Computed values

[HSE06] Ga1 Ge1 Sb1 in No. 164 (remark: doubtful: it includes the strain energy of another functional's geometry): enthalpy of formation = -0.08 eV atom⁻¹
[PBEsol] Co1 Mn1 Si2 Ti1 in No. 119: enthalpy of formation = -0.52 eV atom⁻¹
[PET-MAD-S 1.6+D3(BJ) (machine-learned potential)] ordered In2S2Te0.5Se0.5 in No. 8: enthalpy of formation = -0.70 eV atom⁻¹
[SCAN] Pt3 V1 in No. 59 (remark: doubtful: it includes the strain energy of another functional's geometry): enthalpy of formation = -0.60 eV atom⁻¹ [expt.: Pt3 V1 (I4/mmm): formation enthalpy = -0.284 eV/atom (direct synthesis calorimetry at 1473 K)]
[HSE06] Al2 Co3 Pt1 in No. 8 (remark: doubtful): enthalpy of formation = -0.51 eV atom⁻¹
[LDA] ordered K0.5Rb2.5CuBr2 in No. 12 (remark: doubtful: it includes the strain energy of another functional's geometry): enthalpy of formation = -1.09 eV atom⁻¹
[TM] C1 Mn1 Nb1 in No. 189: enthalpy of formation = -0.36 eV atom⁻¹
[PBEsol] Nb1 O4 Ti1 in No. 12: enthalpy of formation = -2.88 eV atom⁻¹